DFT results

At the r2SCANh level, Cd$_{2}$Hg$_{4}$S$_{5}$Se [P3m1, No. 156] shows a calculated smallest direct gap of 0.652 eV. At the optB86b-vdW level, C$_{6}$H$_{8}$N$_{2}$O$_{2}$ [P2$_{1}$/c, No. 14] (at 4 GPa) shows an electron effective mass of 2.26 electron masses. According to PBEsol, MgMnTeO$_{6}$ [P312, No. 149] (at 6 GPa) (remark: not the ground state) has a volume of 10.3 Å³ per atom. At the PBEsol level, GaAlP2 [P3m1] (+2% biaxial strain in the (0001) plane, other dimensions held) (remark: doubtful) shows a static dielectric constant of 12.0. According to PET-OMat-S (machine-learned potential), intermetallic TiMn$_{4}$Mo$_{5}$ [P4/mmm, No. 123] has a bulk modulus of 189 GPa. According to WC, Pd2CuSn [Pmmn] has a density of states within about 0.2 eV of the Fermi level of 0.405 states/eV per atom. At the PBEsol level, intermetallic Hf$_{4}$Ir [Ibam, No. 72] shows a formation energy of -0.27 eV per atom. At the HSE06 level, the zirconium tungsten carbide ZrW$_{2}$C$_{2}$ [Immm, No. 71] shows a volume of 13.2 Å³ per atom. At the WC level, GeSnTe2 [P4/mmm] (+4.5% shear strain between [001] and [110]) shows a reflectance at 589 nm of 75.81 %, a refractive index at 589 nm of 3.275, an extinction coefficient at 589 nm of 5.989, a refractive index at 193 nm of 1.482 and an extinction coefficient at 193 nm of 2.114. At the HSE06 level, the zirconium molybdenum selenide ZrMo$_{4}$Se$_{10}$ [P$\bar{3}$m1, No. 164] shows a density of states within about 0.4 eV of the Fermi level of 0.382 states/eV per atom. At the MS2 level, the tantalum vanadium lead silicide Ta$_{4}$V$_{6}$PbSi [P$\bar{3}$m1, No. 164] shows a calculated band gap of 0.00 eV. As measured, SiC (phase not stated) has a hole mass of 1 m_e (mean value). At the mBJ level, 8H-SiC shows a hole mass (harmonic mean over directions) of 0.628 m_e. According to HSE06, Sn$_{3}$HfSSe$_{7}$ [Cm, No. 8] (-0.5% uniaxial strain along [010]) has a calculated smallest direct gap of 0.999 eV. At the HSE06 level, InAl$_{2}$GaSb$_{3}$As [Pm, No. 6] shows a formation energy of -0.27 eV per atom. At the PBEsol level, the potassium lithium manganese hydride K$_{2}$LiMnH$_{6}$ [P$\bar{3}$m1, No. 164] shows a lowest optical phonon at the zone centre (negative if imaginary) of 86.55 cm⁻¹. According to rSCAN, BiSbTe$_{3}$ [C2/m, No. 12] has a density of states within about 0.2 eV of the Fermi level of 0.100 states/eV per atom. According to non-SCC DFTB (tight binding), orthorhombic tridymite (SiO$_{2}$) [C222$_{1}$, No. 20] (+3.6% shear strain between [001] and [100]) has an energy relative to the unstrained cell of 1.541 meV/atom and a shear stress of 0.989 GPa. According to HSE06, intermetallic MoNiAg$_{2}$Al$_{6}$ [Amm2, No. 38] (remark: doubtful: it includes the strain energy of another functional's geometry) has a formation energy of -0.13 eV per atom. At the PBEsol+U level, the magnesium titanium selenide Mg$_{6}$TiSe$_{8}$ [Fm$\bar{3}$m, No. 225] shows a volume of 21.3 Å³ per atom. In the lab, C14H8S2 (P21/c) shows a = 11.809, b = 5.854, c = 7.96 Å (single crystal, 123 K, single-crystal X-ray diffraction, on the paper's own axes). According to r2SCAN+D3(BJ), C$_{14}$H$_{8}$S$_{2}$ [P2$_{1}$/c, No. 14] has a lattice constant a of 11.65 Å, a lattice constant b of 5.852 Å, a density of 1.544 g/cm³, a mean distance to the nearest neighbour of 1.214 Å and a β of the conventional cell of 105.3 °. According to r2SCAN, the nickel antimonide Ni$_{3}$Sb$_{4}$ [C2/m, No. 12] (at 7.5 GPa) has a density of states within about 0.2 eV of the Fermi level of 0.445 states/eV per atom. At the rev-vdW-DF2 level, In4Ga2Se5S [P3m1] (at 2 GPa) shows a volume of 26.0 Å³ per atom. At the LAK level, Ga$_{2}$Al$_{2}$N$_{3}$P [R3m, No. 160] shows a density of states within about 0.2 eV of the Fermi level of 0.055 states/eV per atom. At the PBEsol level, Fe2Ga [P-3m1] shows a density of states within about 0.2 eV of the Fermi level of 0.548 states/eV per atom, a mean Fermi velocity of 4.691 10⁵ m/s, a spin polarisation near the Fermi level of -29.34 %, a shear modulus (Hill average) of 61.71 GPa, a Young's modulus (Hill average) of 165.9 GPa and an elastic constant C11 of 318.3 GPa. At the r2SCAN+D3(BJ) level, NbW$_{3}$S$_{5}$Te$_{3}$ [P3m1, No. 156] shows a density of states within about 0.4 eV of the Fermi level of 0.270 states/eV per atom. According to MACE-MPA-0 (machine-learned potential), the iron cobalt boride FeCoB$_{2}$ [Imma, No. 74] has a formation energy of -0.36 eV per atom. At the PBEsol level, Cs$_{2}$SrSnGeS$_{4}$ [Cm, No. 8] shows an electron effective mass of 0.45 electron masses. According to SevenNet-0 (machine-learned potential), Hf$_{4}$CAs [I4$_{1}$md, No. 109] has a lowest optical phonon at the zone centre (negative if imaginary) of -43.20 cm⁻¹. At the r2SCAN level, MgAl$_{2}$GeO$_{6}$ [R$\bar{3}$, No. 148] shows a calculated smallest direct gap of 5.653 eV. According to r2SCAN, the strontium calcium hafnium antimonide SrCa$_{3}$Hf$_{4}$Sb$_{8}$ [R$\bar{3}$m, No. 166] has a volume of 28.6 Å³ per atom. According to PBEsol+D3, LiLa2AuO2Se2 [P-4m2] has a lowest optical phonon at the zone centre (negative if imaginary) of 40.17 cm⁻¹. According to r2SCAN, Cs8SeSTe2 [P2/m] (remark: doubtful) has a hole mass (harmonic mean over directions) of 2.341 m_e.